Simulation summary

- rhombohedral silicon monotelluride (SiTe) (R3m, no. 160): HSE06 computed energy gap 0.12 eV [measured: SiTe (amorphous): optical gap 1.24 eV (mobility edge to mobility edge transition, pump-probe reflectivity)]
- orthorhombic intermetallic Cu8Ag (Immm, no. 71): r2SCAN computed energy gap 0.00 eV
- gamma-nickel, without spin polarization: r2SCAN computed energy gap 0.00 eV [measured: Ni (Fm-3m): band gap 0 eV (a metal, no gap)]
- tetragonal KCdAs (potassium cadmium arsenide) (P4/nmm, no. 129): G0W0 with spin-orbit coupling computed energy gap 0.94 eV
- hexagonal Ba3ZrNb2O9 (barium zirconium niobium oxide) (P63/mmc, no. 194), start: r²SCAN: GW (G0W0 from r²SCAN) computed energy gap 1.35 eV
- half-Heusler MgLiP: HSE06 computed energy gap 2.15 eV [measured: optical gap 2.43 eV (taken as a direct gap, at an unstated temperature)]
- triclinic FeS2Cl5 (P1, no. 1): HSE06 computed energy gap 3.02 eV
- monoclinic CaV3O8 (calcium vanadium oxide) (C2/m, no. 12): HSE06 computed energy gap 2.45 eV
- orthorhombic intermetallic Fe4Co (Cmmm, no. 65): r2SCAN computed energy gap 0.00 eV
- huntite CaMg3C4O12: HSE06 computed energy gap 7.06 eV
- LiBiF4 (I41/a): HSE06 computed energy gap 6.28 eV
- triclinic Ba2B10O17 (P-1, no. 2): r2SCAN computed energy gap 6.47 eV
- orthorhombic intermetallic Y3Pd (Pnma, no. 62): r2SCAN computed energy gap 0.00 eV [measured: band gap 0 eV (metallic, no gap)]
- triclinic ordered GeSe0.5S0.5 (P-1, no. 2): HSE06 computed energy gap 1.54 eV [measured: GeSe0.5S0.5 (alloy, Pnma): band gap 1.28 eV (optical absorption)]
- orthorhombic Li5TlCl8 (lithium thallium chloride) (Cmmm, no. 65): HSE06 computed energy gap 3.65 eV
- hexagonal Sr3SbN (P63/mmc, no. 194): HSE06 computed energy gap 1.45 eV [measured: Sr3SbN (Pm-3m): band gap 1.15 eV (powder, diffuse reflectance)]
- hexagonal intermetallic ScNi5 (P6/mmm, no. 191): r2SCAN computed energy gap 0.00 eV
- orthorhombic SiI2Br (Pnma, no. 62): HSE06 computed energy gap 4.01 eV
- trigonal manganese antimonate (MnSb2O6) (P321, no. 150): r²SCAN+U computed energy gap 1.07 eV [measured: MnSb2O6 (P321): band gap 1.78 eV (nanostructure, photoacoustic spectroscopy)]
- P2Br4 (P-1): G0W0 with spin-orbit coupling computed energy gap 4.10 eV
- tetragonal Sr2ZnReO6 (strontium zinc rhenium oxide) (I4/m, no. 87): r2SCAN computed energy gap 0.00 eV
- monoclinic OsVTe3 (osmium vanadium telluride) (P21/m, no. 11): HSE06 computed energy gap 0.00 eV
- telluronevskite (Bi3TeSe2): rev-vdW-DF2 computed energy gap 0.00 eV
- triclinic CaAsP2 (P-1, no. 2): r2SCAN computed energy gap 0.00 eV
- rhombohedral LiPrS2 (lithium praseodymium sulfide) (R-3m, no. 166): DD-RSH-CAM (remark: 4f levels left out) computed energy gap 3.08 eV
- monoclinic GeSiS3 (P21/c, no. 14): HSE06 computed energy gap 3.15 eV
- rock-salt MgSe (Fm-3m): HSE06 computed energy gap 2.65 eV [measured: MgSe (zincblende, F-43m): band gap 4.0 eV]
- K2Pb2Se3 (C2/c): r²SCAN+rVV10 computed energy gap 1.49 eV
- orthorhombic Al2LiTe3I (Pma2, no. 28): G0W0 with spin-orbit coupling computed energy gap 2.98 eV
- orthorhombic ordered Cs0.75Li0.25Pb (Cmcm, no. 63): HSE06 computed energy gap 0.74 eV
- trigonal tin sesquiselenide (Sn2Se3) (P-3m1, no. 164): HSE06 computed energy gap 0.00 eV
- monoclinic Ca2P2Se6 (P21/c, no. 14): r2SCAN computed energy gap 2.61 eV